In1 Mn3 P1 Ti3 (Amm2) by PET-OMat-S (machine-learned potential) → formation enthalpy -0.26 eV/atom
vacancy-ordered double perovskite K2SnBr6 (Fm-3m) by GGA-PBEsol (remark: doubtful) → directional harmonic mean hole mass ⟨1/mh*⟩⁻¹ 1.028 m0
Al1 Cu2 In1 O4 (P-3m1), cell parameters taken from Cu2InGaO4 by GGA-PBE → elastic stiffness constant C33 347.3 GPa, elastic stiffness constant C44 28.93 GPa, Poisson's ratio νH in the Hill approximation 0.332, speed of sound (longitudinal, polycrystalline) 5.634 km s⁻¹, polycrystalline shear wave velocity 2.825 km s⁻¹, Debye temperature from elastic constants 402.7 K
Al5 In1 N6 (Cm), +2.4% equibiaxial strain in (100) by vdW-DF-cx → conduction-band effective mass 0.29 m0
Sc2GaAlN4 (Cm), -1.5% biaxial strain in the (001) plane by LDA → calculated direct band gap 1.544 eV
As1 In1 P1 Sb1 (Pmm2), -0.75% equibiaxial strain in (010) by GGA-PBE → energy relative to the unstrained structure 0.457 meV/atom, average in-plane stress (σxx + σyy)/2 (tensile > 0) -0.429 GPa
SnTi2O6 (C2) by r²SCAN (remark: doubtful: it includes the strain energy of another functional's geometry) → formation enthalpy -2.62 eV/atom
Al4 Ga4 N5 P3 (Pm), ε = -2.25% along [001], all other strain components zero by GGA-PBE → avg. NN distance rNN 1.991 Å, d_min(Ga–first shell) 1.960 Å, largest Ga–ligand distance in the first coordination shell 2.280 Å
Si1 Zr1 (Cmmm), space group Pmm2 prior to optimization by LDA (remark: doubtful: it includes the strain energy of another functional's geometry) → energy relative to the Cmmm phase -0.43 meV/atom
1T-TaS2, +0.5% uniaxial strain parallel to [1-100] by GGA-PBEsol → calculated band gap 0.00 eV
Hf1 N2 Zr1 (P4/nmm) by r²SCAN → volume 11.8 Å³ per atom
Bi1 Ge1 Sb3 Te7 (P3m1) by LDA → Voigt–Reuss–Hill shear modulus 29.20 GPa, polycrystalline Young's modulus (Hill) 71.67 GPa, elastic stiffness constant C11 90.69 GPa, elastic stiffness constant C12 19.98 GPa, elastic stiffness constant C13 30.00 GPa, elastic stiffness constant C33 57.85 GPa
Bi2 S1 Se1 Te1 (R3m), +0.5% equibiaxial strain in (0001) by PBE+D3(BJ) → a-axis length 4.192 Å, lattice parameter c 28.50 Å, theoretical density 7.540 g/cc, avg. NN distance rNN 2.952 Å, d_min(S–first shell) 2.969 Å, largest S–ligand distance in the first coordination shell 3.007 Å
C2 Cr1 Nb1 (P4/mmm) by GGA-PBEsol → B0 276 GPa
Ge1 Mg2 O4 Zn1 (P4mm) by GGA-PBEsol (remark: without LO-TO splitting) → ω_max(Γ) 564 cm⁻¹
Cd1 O3 Zn2 (P6_3mc), ε = +2.4% along [0001], all other strain components zero by GGA-PBEsol → softest optical mode frequency at q = 0 (negative if unstable) 32.65 cm⁻¹
Bi2 Fe2 Li1 Na1 (P4mm) by MS2 (remark: doubtful) → spin polarization around the Fermi energy 15.37 %
Hf3 Si2 (P6_3/mmc) by AM05 → D(E) averaged from about 0.2 eV below to about 0.2 eV above EF 0.563 states/eV per atom
Hf2ZrTiO8 (Pm), +1.5% biaxial strain in the (010) plane by GGA-PBEsol → largest Ti–ligand distance in the first coordination shell 2.302 Å, lattice strain perpendicular to the (010) planes -1.008 %
cubic CdS (F-43m) by PET-OMat-S (machine-learned potential) → B0 54 GPa [lab value: CdS (P63mc): bulk modulus = 62 GPa]
wurtzite MgTe, +2% equibiaxial strain in (0001) by GW (G₀W₀@PBE) → calculated band gap 3.31 eV [lab value: unstrained MgTe (β, wurtzite, P63mc): band gap = 3.49 eV (direct)]
Au1 Ir1 Nd1 Si3 (P-6m2) by LAK → D(E) averaged from about 0.2 eV below to about 0.2 eV above EF 0.880 states/eV per atom, spin polarization around the Fermi energy 63.25 %, maximum site-projected spin moment 3.116 μB
Mo1 W6 (R-3), +1.5% equibiaxial strain in (0001) by r²SCAN → a-axis length 12.05 Å, lattice parameter c 2.712 Å, theoretical density 17.52 g/cc, avg. NN distance rNN 2.712 Å, d_min(W–first shell) 2.712 Å, largest W–ligand distance in the first coordination shell 2.783 Å
In2 P2 Sr1 (P6_3/mmc) by SCAN → directional harmonic mean hole mass ⟨1/mh*⟩⁻¹ 0.148 m0